Calculated properties

compound	symmetry	system	functional	remark	result	experimental value
half-Heusler BiNiSc	-	-	DFT (LDA)	-	K0 119 GPa	-
Rb2KVO8	I-42m	-	DFT (LDA)	-	conduction-band effective mass 3.25 m0	-
CuGaO2	P3m1	+1% biaxial strain in the (0001) plane	PBE+D3(BJ)	-	unit-cell parameter a 3.244 Å; c lattice constant 15.38 Å; D_calc 5.873 g cm⁻³; mean nearest-neighbor separation 1.932 Å; minimum first-shell coordination distance d_min of Cu 1.875 Å; maximum distance from Cu to its first-shell neighbors 2.166 Å	unstrained CuGaO2 (R-3m): density 6.034 g/cm³ (X-ray)
Cu6RhIr	P-6m2, #187	under biaxial strain of +1.6% in the (0001) plane	DFT-PBEsol	-	average DOS within approximately ±0.2 eV of the Fermi level 0.921 states/eV per atom; average in-plane stress (tensile positive) 5.371 GPa	-
PbTiCa2O6	Fm-3m, #225	-	WC	-	formation energy -2.47 eV atom⁻¹	-
GeBiSbTe4	-	two-dimensional crystal, ε = +3% along the shortest lattice translation, zero transverse strain	DFT (LDA)	-	calculated bandgap energy 0.16 eV	-
rock-salt AgCl	Fm-3m	-0.75% uniaxial strain along [110]	MACE-MPA-0+D3(BJ) (machine-learned potential)	-	volume per atom 21.1 Å³ per atom	unstrained AgCl (Fm-3m): volume 21.33 Å³/atom (diffraction)
NiCo2Fe	P3m1, #156	-	DFT (LDA)	-	average DOS within approximately ±0.2 eV of the Fermi level 0.974 states/eV per atom; mean magnitude of the group velocity on the Fermi surface 2.939 10⁵ m/s; spin polarization P close to the Fermi level -49.63 %; highest spin magnetic moment among all atomic sites 2.306 μB	-
Ti2Sc2O7	C2/m, #12	under uniaxial strain of +0.75% in the [100] direction	MACE-MPA-0 (machine-learned potential)	-	ΔE vs. the undeformed cell 0.437 meV per atom; uniaxial tensile stress (negative in compression) 1.378 GPa	-
WSSe	-	sheet, +4% uniaxial strain along a shortest lattice vector	WC	-	CBM depth below vacuum 4.03 eV	-
AlN (aluminum nitride)	-	under biaxial strain of -0.75% in the (0001) plane	MEAM (force field)	-	ΔE vs. the undeformed cell 1.339 meV per atom; average in-plane stress (tensile positive) -2.776 GPa	-
SrZrCu4Si4	P4mm	-	DFT-r2SCAN	-	average DOS within approximately ±0.2 eV of the Fermi level 0.287 states/eV per atom	-
GaAlAsSb	P3m1	-2% biaxial strain in the (0001) plane	DFT-HSE06	-	calculated bandgap energy 1.03 eV	-
AlLuSc2O6	P-6m2, #187	under uniaxial strain of -3% in the [0001] direction	DFT-PBEsol	-	hole effective mass mh* harmonically averaged over directions 1.363 m0; ΔE vs. the undeformed cell 7.073 meV per atom; uniaxial tensile stress (negative in compression) -6.037 GPa	-
MnCoSb	I-4m2, #119	-	DFT-PBEsol	not the ground state	volume per atom 15.9 Å³ per atom	-
AlHgLuC2	P-4m2, #115	-	DFT-PBE	-	formation energy 0.59 eV atom⁻¹	-